DFT results

When SnZrS2Te2 (space group P-3m1) is calculated with DFT-LDA, the V/N is 24.3 Å³/atom.
When Hg2PdCs2Cl8 (space group C2/m) (in the unit cell of Rb2PdHg2Cl8) is calculated with DFT (r2SCAN) (remark: doubtful), the m_e* is 2.08 m0.
We ran DFT (PBEsol) on Ir2MoCr (space group P2/m) (in the unit cell of CrFeIr2) and found that its reflectivity R(λ = 589 nm) is 61.44 %, its refractive index at a wavelength of 589 nm is 5.182, its extinction coefficient k at 589 nm is 3.942, its refractive index at a wavelength of 193 nm is 1.304 and its extinction coefficient k at 193 nm is 3.062.
We ran SCAN on CrSbO4 (space group Cmmm) and found that its E_form is -2.05 eV per atom.
When IrTi3N (space group Pm-3m) is calculated with AM05, the DOS near E_F (about ±0.2 eV) is 0.777 states/eV per atom.
We ran TASK on ordered InP0.75As0.25 (space group R3m) and found that its computed band gap is 1.30 eV.
We ran evGW0@r²SCAN on chalcopyrite ZnSiP2 (biaxially strained by -2.4% in the (110) plane) and found that its computed band gap is 1.73 eV. As measured, ZnSiP2 (chalcopyrite, I-42d) has a band gap of 2.1 eV (earlier experiments on single crystals).
When MgPb4Se3Te2 (space group R-3m) is calculated with DFT (r2SCAN), the V/N is 29.7 Å³/atom.
When ordered PbSe0.4S0.4Te0.2 (space group Immm) is calculated with PET-OMat-S (machine-learned potential), the lowest optical phonon frequency at Γ (imaginary shown as negative) is -55.97 cm-1.
We ran hybrid DFT (HSE06) on Ag2SbInSe4 (space group Ama2) and found that its computed band gap is 0.55 eV.
When Ru4VSc3 (space group R-3m) is calculated with DFT (PBEsol), the DOS near E_F (about ±0.2 eV) is 0.570 states/eV per atom.
We ran DFT (r2SCAN) on RbCl2 (space group I4/mmm) ((110) in-plane biaxial strain of +3%, no out-of-plane cell relaxation) and found that its energy relative to the unstrained structure is 4.434 meV/atom and its mean in-plane stress (negative in compression) is 0.618 GPa.
When NbHf2AlO8 (space group I-4m2) (biaxially strained by -2.4% in the (001) plane) is calculated with AM05, the energy relative to the unstrained structure is 17.30 meV/atom and the mean in-plane stress (negative in compression) is -9.382 GPa.
We ran OFR2 on RuTiHf2 (space group P4/mmm) (biaxially strained by -1.5% in the (001) plane) (remark: doubtful) and found that its energy relative to the unstrained structure is 7.103 meV/atom.
We ran mBEEF on C34H20F4O2 (space group P-1) (6 GPa) (remark: doubtful) and found that its m_e* is 1.98 m0.
When Pb2Ir (space group Fm-3m) (in the unit cell of IrSn2) is calculated with hybrid DFT (HSE06), the computed band gap is 0.00 eV.
When SnTiBa2O6 (space group P4/mmm) is calculated with DFT (PBEsol), the E_form is -2.74 eV per atom.
When RuCo2NiAl2 (space group P3m1) is calculated with PET-OMat-S (machine-learned potential), the elastic tensor component C44 is 69.93 GPa, the VRH Poisson's ratio is 0.305, the longitudinal acoustic velocity (polycrystalline average) is 6.190 km s⁻¹, the v_t (polycrystal) is 3.278 km s⁻¹ and the Debye temperature from elastic wave velocities is 475.6 K.
We ran M06-SX on BeSe (space group P-3m1) (on the lattice of BeS) and found that its m_e* is 0.44 m0.
We ran DFT (r2SCAN) on Ru3Cr (space group Pm-3m) and found that its DOS near E_F (about ±0.2 eV) is 1.021 states/eV per atom, its mean Fermi speed is 4.511 10⁵ m/s, its G_Hill is 171.4 GPa, its Hill Young's modulus E_H is 436.2 GPa, its elastic tensor component C11 is 466.7 GPa and its elastic tensor component C12 is 245.3 GPa.
We ran r²SCAN+D3(BJ) on C2Cl4N3As (space group Cmcm) and found that its V/N is 20.0 Å³/atom.
We ran MACE-MPA-0 (machine-learned potential) on AgPt6Sc (space group P4/mmm) (biaxially strained by -0.8% in the (001) plane) and found that its energy relative to the unstrained structure is 1.364 meV/atom and its mean in-plane stress (negative in compression) is -1.730 GPa.
We ran DFT (r2SCAN) on ordered BaMnRhAs1.5P0.5 (space group C2) (4.5 GPa) and found that its maximum first-shell Rh–neighbour separation r_max is 2.373 Å and its volumetric strain is -4.876 %.
When RuSr2O4 (space group I4/mmm) (15 GPa) is calculated with hybrid DFT (HSE06), the computed band gap is 0.00 eV.